crystal	symmetry	system	theory	result	measured
Li$_2$LuO$_6$Br	R$\bar{3}$, no. 148	pressurized to 8 GPa	PBEsol	theoretical smallest direct gap 1.931 eV	-
AgGa2PSe2	I-4m2	-	LDA	theoretical smallest direct gap 0.235 eV	-
CsLuO$_2$	R$\bar{3}$m, no. 166	constrained to the CsLaO$_2$ lattice	vdW-DF2	theoretical smallest direct gap 2.488 eV	-
BAl$_2$N$_3$	Cc, no. 9	(100)-plane biaxial strain: +2%	HSE06	theoretical smallest direct gap 4.512 eV	-
Li2MgCdAs2	P-4m2	-	TASK	theoretical smallest direct gap 2.164 eV	-
sulphur	Cmcm, no. 63	pressurized to 6 GPa	HSE06+D3	theoretical smallest direct gap 1.486 eV	-
TlTeS	P1, no. 1	(001)-plane biaxial strain: +0.75%	DD-r²SCANH	theoretical smallest direct gap 1.636 eV	-
Na2CdTe2	P3m1	-	WC	theoretical smallest direct gap 0.514 eV	-
PH$_2$F$_3$	Cmcm, no. 63	pressurized to 2 GPa	GLLB-SC	theoretical smallest direct gap 10.62 eV	-
ordered In$_{0.5}$Al$_{0.5}$Sb	R3m, no. 160	[11$\bar{2}$0] axis strained uniaxially by -0.8%	HSE06	theoretical smallest direct gap 1.029 eV; energy relative to the unstrained cell 0.477 meV/atom; uniaxial stress, positive in tension -0.598 GPa	-
CoI3	R-3	-	HSE06	theoretical smallest direct gap 1.756 eV	-
rock-salt sodium bromide	Fm$\bar{3}$m, no. 225	strained +2.25% in shear between [110] and [001]	r²SCANh	theoretical smallest direct gap 5.635 eV; energy relative to the unstrained cell 0.478 meV/atom; shear stress 0.235 GPa	unstrained NaBr (NaCl structure, Fm-3m): band gap = 7.5 eV
AlB2P2As	I-4m2	+2% biaxial strain in the (001) plane, other dimensions held	HSEsol	theoretical smallest direct gap 1.416 eV	-
lithium zinc phosphate	I$\bar{4}$, no. 82	-	r²SCAN+rVV10	theoretical smallest direct gap 5.806 eV	-
AgMn$_2$GaTe$_4$	I$\bar{4}$2m, no. 121	-	PBEsol	theoretical smallest direct gap 1.126 eV	-
TeSeO$_6$	R$\bar{3}$, no. 148	[0001] axis strained uniaxially by +2.4%	HSE06	theoretical smallest direct gap 2.428 eV	-
TiRhAs	F$\bar{4}$3m, no. 216	+2% [111] uniaxial strain, lateral dimensions fixed	LDA	theoretical smallest direct gap 1.544 eV	-
InBrCl$_2$	P1, no. 1	-	N12-SX	theoretical smallest direct gap 4.468 eV	-
Cu$_2$InAlTe$_4$	I$\bar{4}$, no. 82	-	HSE12+SOC	theoretical smallest direct gap 1.544 eV	-
Rb$_3$SeF	Pm$\bar{3}$m, no. 221	-	r2SCAN	theoretical smallest direct gap 2.597 eV	-
ordered Cs$_{0.5}$Rb$_{0.5}$Te	Pmc2$_1$, no. 26	-	PBEsol	theoretical smallest direct gap 1.077 eV	-
cubic spinel cadmium indate	-	(111)-plane biaxial strain: -1.2%	LDA (VWN)	theoretical smallest direct gap 1.042 eV	-
aluminium tantalate	F$\bar{4}$3m, no. 216	constrained to the AlVO$_4$ lattice	r2SCAN	theoretical smallest direct gap 5.583 eV	-
SiO2	P21	-	N12-SX	theoretical smallest direct gap 7.699 eV	SiO2 (P42/mnm): optical gap = 8.75 eV (single crystal, 290 K, optical absorption threshold)